- Zn5HgS4Te2 [No. 146]: Stillinger-Weber (force field) atomic volume 23.7 Å³/atom
- ZrGeO4 [No. 141], +0.5% (001) biaxial strain: PET-MAD-S 1.6 (machine-learned potential) atomic volume 11.9 Å³/atom [observed: unstrained ZrGeO4 (I41/a): volume = 10.41 Å³/atom (diffraction)]
- NiCoHfSi3 [No. 160], -0.5% (0001) biaxial strain: DFT (LDA) atomic volume 14.0 Å³/atom
- beta-CdAg2I4 [No. 121], +1.2% (100) biaxial strain: DFT-r2SCAN atomic volume 38.8 Å³/atom